Computed values

Within r2SCAN+rVV10, cubic In26GaP27 (F-43m) is found to have a shear modulus of 34 GPa and a Young modulus of 89 GPa. Within r2SCAN+rVV10, rhombohedral Eu7GdEr8Te16 (R-3m) (remark: 4f moments left out; the magnetic order is undecided) is found to have a net magnetic moment μ of 0.45 Bohr magnetons per atom. Within r2SCAN+rVV10, orthorhombic Rb2Bi3 (Fmmm) is found to have a formation energy from the elements of -0.38 eV atom⁻¹. Within r2SCAN, CdZnGe2As4 (I-4) is found to have a ρ of 5.41 g cm⁻³, a signed distance to the hull of all other phases (positive above) of 10 meV/atom and a cohesive energy per atom of 2.90 eV atom⁻¹. A (11-20) slab of rhombohedral Ca4CoO6 (R-3c) (on: anion) was studied in r2SCAN+U, where its energy of adsorption of CH3 at an anionic site equals -0.47 eV. A (114) slab of tetragonal TaAl2 (I41/amd) was studied in r2SCAN, where its electron work function equals 4.45 eV. Within r2SCAN, a neutral O vacancy defect in rutile-type RhO2 (μ_O at the O-rich limit) is found to have a formation energy E_f of 3.15 eV. Within r2SCAN+rVV10, trigonal SrBi2O6 (P-31m) is found to have a cell volume per atom of 15.8 A^3/atom. Experiment gives it a volume of 15.77 Å³/atom (diffraction). Within r2SCAN, orthorhombic UVC2 (Pnma) is found to have a bulk modulus of 248 GPa. Ga7Al24CrN32 (Cm) was studied in r2SCAN, where its ρ equals 3.98 g cm⁻³, its signed distance to the hull of all other phases (positive above) equals 31 meV/atom and its cohesive energy per atom equals 5.47 eV atom⁻¹. Within r2SCAN0, rhombohedral Pd8Pt7RuF48 (R-3) (remark: the magnetic order is undecided) is found to have a maximum magnetic moment on an individual atom of 1.52 Bohr magnetons and a magnetization of 0.25 T. The (31-2) surface of Hf2Ti3C4 (C2/m) was studied in r2SCAN, where its γ_surf equals 1.92 J/m2. orthorhombic Sc3Te (Cmcm) was studied in r2SCAN+rVV10, where its formation energy from the elements equals -0.69 eV atom⁻¹. A (11-21) slab of C40 TaSi2 was studied in r2SCAN, where its electron work function equals 4.40 eV. In the lab, TaSi2 (P6222) shows a work function of 4.71 eV (298 K). A (221) slab of L12 Pt3Pb (Pm-3m) was studied in r2SCAN, where its electron work function equals 4.40 eV. Within r2SCAN, a (02-1) slab of triclinic Sr8LaZr7O24 (P-1) is found to have a γ_surf of 1.10 J/m2. monoclinic Na2ZnGe2S6 (Cc) was studied in HSE06, where its computed minimum vertical gap between the valence and conduction bands equals 3.49 eV. As measured, Na2ZnGe2S6 (Cc) has a band gap of 3.25 eV. Within DD-r2SCANH with spin-orbit coupling, orthorhombic NaLuCl4 (Pbcn) is found to have a computed electronic band gap of 8.53 eV. Within r2SCAN, a (111) slab of orthorhombic Zr2Zn3Ga (Fmmm) is found to have a γ_surf of 1.56 J/m2. Within r2SCAN, tetragonal NaAg5In (I-4m2) is found to have a formation energy from the elements of -0.06 eV atom⁻¹. monoclinic RuPS (P21/c) was studied in the study of doping limits (r2SCAN+rVV10, against HSE06's band edges), where its n-type Fermi-level pinning position below the conduction band edge equals 0.20 eV and its lowest Fermi level attainable by p-type doping, referenced to the VBM equals 0.51 eV. Ti3Ga2N (P4132) was studied in r2SCAN, where its ρ equals 6.18 g cm⁻³, its signed distance to the hull of all other phases (positive above) equals 44 meV/atom, its cohesive energy per atom equals 5.10 eV atom⁻¹ and its total DOS at the Fermi energy equals 0.62 per eV per atom. Within r2SCAN+U, a neutral O vacancy defect in Ruddlesden-Popper Sr3Fe2O6 is found to have a ΔM_tot per vacancy of 0.00 Bohr magnetons. trigonal Sr3Al3Ge2SbO14 (P321) was studied in r2SCAN, where its formation energy from the elements equals -2.77 eV atom⁻¹. orthorhombic ThCu4Zn2Al6 (Immm) was studied in r2SCAN+rVV10, where its cell volume per atom equals 15.0 A^3/atom. Within RPBE, a (100) slab of orthorhombic Rb2Cd5As4 (Cmcm) (remark: relaxed again to a volume 9% larger than its try's) is found to have a DFT (RPBE) adsorption energy for H* of 0.43 eV, a DFT (RPBE) adsorption energy for O* of 0.95 eV and a ΔE_H* − ΔE_O* (RPBE) of -0.53 eV. Within r2SCAN, a (10-14) slab of rhombohedral Mn3Fe2 (R-3m) is found to have an electron work function of 3.95 eV. A (11-22) slab of hexagonal Er5Ge3N (P63/mcm) was studied in r2SCAN, where its electron work function equals 3.35 eV. Within r2SCAN, a (101) slab of tetragonal Rb4AuO4 (I4/m) is found to have an ionization potential (IP) of 2.37 eV. ludwigite-type Ni2AlO2(BO3) was studied in r2SCAN+U, where its Debye velocity vD equals 4.92 km/s, its fastest elastic wave speed in any crystal direction equals 9.31 km/s, its minimum acoustic velocity v_min over all propagation directions equals 3.33 km/s, its acoustic impedance Z (polycrystal) equals 40.4 MRayl and its Cahill's glass limit of the phonon thermal conductivity at room temperature equals 1.59 W m⁻¹ K⁻¹. The (101) surface of L10 CoPt (P4/mmm) was studied in r2SCAN+rVV10, where its γ_surf equals 2.21 J/m2. A (111) slab of orthorhombic MnFeB2 (Amm2) (sites: 1) was studied in RPA, on RPBE's structures, where its E_ads(H) from the RPA equals -0.21 eV.